Computed values

ZrSnSe4 (P2/m), sheet, 1 layer; DFT-LDA; vacuum work function 5.96 eV
Fe2ZrSi2 (I4/mmm), (100) surface, 3.8 Å film; GGA-PBEsol (remark: doubtful); vacuum work function 4.66 eV
TiAl, (110)-oriented film, ≈8-Å-thick layer, film plane {100} in the underlying cubic frame, outermost Al exchanged for Hg; GGA-PBE; vacuum work function 4.15 eV
graphite (C) (P6₃/mmc), 2D sheet, 5L; GGA-PBEsol (remark: doubtful); vacuum work function 4.38 eV; vs measured: C (graphene, P63/mmc): work function 4.6 eV (monolayer)
(110) RuPdZnPb surface (P4mm), 11.4 Å slab; GGA-PBEsol; vacuum work function 4.47 eV
(110) Li₄SrN₂ surface (I4₁/amd), 5.3 Å slab; GGA-PBEsol; vacuum work function 2.26 eV
NbW3Te4Se4, sheet; GGA-PBEsol; vacuum work function 4.99 eV
(010) Ag₂PdO₂ surface (Immm), 6.8 Å slab; GGA-PBEsol; vacuum work function 4.90 eV
GeSb₂STe₃, neutral Sb on the S site (SbS) in a sheet, periodic cell with 28 atoms; GGA-PBEsol (remark: doubtful); vacuum work function 4.58 eV
(11-20) TiMoCS surface (P-6m2), 8.0 Å slab; GGA-PBEsol; vacuum work function 4.62 eV
W2Cr5 (C2/m), (110) surface, 4.0 Å film; r²SCAN (remark: doubtful); vacuum work function 4.45 eV
(0001) dhcp Au surface, 16.7 Å slab; GGA-PBE; vacuum work function 5.24 eV; vs measured: Au (phase not stated): work function 5.1 eV (clean surface in vacuum)
(001) ZrAgGe surface (I4/mmm), 7.2 Å slab; GGA-PBEsol; vacuum work function 3.85 eV
(100) Li₂Mg surface (Cmcm), 7.3 Å slab; GGA-PBE; vacuum work function 3.33 eV
(110) TaRu₂Al surface (P4/mmm), 8.8 Å slab; GGA-PBE; vacuum work function 4.65 eV
CrMnAs2, (010) film, about 12 Å thick (on the ordered crystal's own axes); revPBE; vacuum work function 3.28 eV
VSi₂, (0001)-oriented film, ~8 Å thick, outermost V replaced by W; PW91; vacuum work function 4.38 eV
Co, (0001)-oriented film, ~14 Å thick, outermost Co replaced by Pd; revPBE; vacuum work function 4.79 eV
MnNiAs (F-43m), (110) surface, 6.0 Å film; DFT-LDA; vacuum work function 4.55 eV
ZrVS₄, 2D sheet; BLYP; vacuum work function 5.64 eV
IrAsI (P3m1), sheet, 4 layers; optB88-vdW (remark: doubtful); vacuum work function 4.44 eV
(100) TiVO₄ surface (I-4m2), 3.8 Å slab; GGA-PBEsol; vacuum work function 4.73 eV
(110) VNbN₂ surface (Cmc2₁), 3.9 Å slab; r2SCAN+SOC; vacuum work function 2.89 eV
Ni2GeSi (P21/m), (001) surface, 17.0 Å film; GGA-PBE; vacuum work function 4.26 eV